crystal & symmetry & system & functional & mean atomic volume [Å^3/atom] & experiment \\
\hline
hexagonal Bi$_5$MgLa$_3$ & P6$_3$/mcm, hexagonal & - & r²SCAN+rVV10 & 30.2 & - \\
hexagonal TlZnP & P6$_3$/mmc, hexagonal & - & r²SCAN+rVV10 & 23.0 & - \\
Ca2PtGe3 & P6/mmm & - & r²SCAN+rVV10 & 21.5 & volume = 21.75 Å³/atom (diffraction) \\
orthorhombic Sn$_3$In$_5$ & Cmcm, orthorhombic & - & r²SCAN & 30.1 & - \\
cubic MgS$_2$ & Pa$\bar{3}$, cubic & - & r²SCAN & 19.0 & - \\
tetragonal Sc$_2$O$_2$ICl & P4mm, tetragonal & - & r²SCAN+D4 & 18.7 & - \\
monoclinic HfSe$_2$S & P2$_1$/m, monoclinic & - & HSE06+D3 & 21.1 & - \\
orthorhombic In$_3$Li$_2$ & Cmmm, orthorhombic & - & r²SCAN & 21.3 & - \\
orthorhombic FeO & Immm, orthorhombic & - & r²SCAN+U & 10.2 & FeO (R-3m): volume = 10.05 Å³/atom (10 K, diffraction) \\
cubic Hg$_2$Rh & Fm$\bar{3}$m, cubic & - & r²SCAN & 21.3 & Hg2Rh (P4/mmm): volume = 20.70 Å³/atom (diffraction) \\
tetragonal ZnCu$_2$Cl$_4$ & I$\bar{4}$2m, tetragonal & - & r²SCAN+rVV10 & 20.9 & - \\
hexagonal CuRhH$_2$ & P$\bar{6}$m2, hexagonal & - & r²SCAN & 7.7 & - \\
monoclinic Fe$_7$ZnO$_8$ & P2/c, monoclinic & - & r²SCAN+U & 10.2 & - \\
ScReB2 & Pnma & - & GGA-PBE & 11.5 & - \\
cubic CuTiSb & F$\bar{4}$3m, cubic & - & r²SCAN+rVV10 & 18.6 & - \\
HfRu2Be & Fm-3m & - & r²SCAN & 14.0 & - \\
trigonal Zn$_3$Au$_3$Cs$_2$ & P3m1, trigonal & - & r²SCAN+rVV10 & 28.5 & - \\
tetragonal FeTa$_4$P & P4/mcc, tetragonal & - & GGA-PBEsol & 15.3 & - \\
orthorhombic AgKCl$_2$ & Pmn2$_1$, orthorhombic & - & GGA-PBEsol & 25.1 & - \\
triclinic TlSbSe$_2$ & P1, triclinic & - & r²SCAN+rVV10 & 30.0 & TlSbSe2 (Cmmm): volume = 28.21 Å³/atom (diffraction) \\
orthorhombic Ir$_{15}$Mo$_3$Li$_2$ & Cmcm, orthorhombic & spin-restricted & r²SCAN & 14.1 & - \\
orthorhombic PtBaGe$_2$ & Cmcm, orthorhombic & - & r²SCAN & 23.4 & - \\
monoclinic AsTeI & C2/m, monoclinic & - & r²SCAN+rVV10 & 32.0 & - \\
orthorhombic FeHfSi & Pnma, orthorhombic & - & GGA-PBEsol & 14.1 & - \\
LaY & I41/amd & - & GGA-PBEsol & 32.8 & - \\
orthorhombic CuKS & Cmcm, orthorhombic & - & r²SCAN & 25.0 & - \\
cubic Zr$_2$C & - & - & r²SCAN & 17.5 & - \\
hexagonal Be$_5$Ca$_4$NaSi$_5$ & P$\bar{6}$m2, hexagonal & - & GGA-PBEsol & 18.6 & - \\
trigonal Li$_6$PCl$_3$ & P3m1, trigonal & - & GGA-PBE & 19.2 & - \\
tetragonal SnRb$_2$Te$_5$ & I4/mcm, tetragonal & - & r²SCAN+rVV10 & 36.5 & - \\
delta-TiH$_2$ & - & - & GGA-PBEsol & 7.0 & volume = 7.25 Å³/atom (diffraction) \\
cubic AlMo$_2$Hf & Fm$\bar{3}$m, cubic & - & r²SCAN & 16.7 & - \\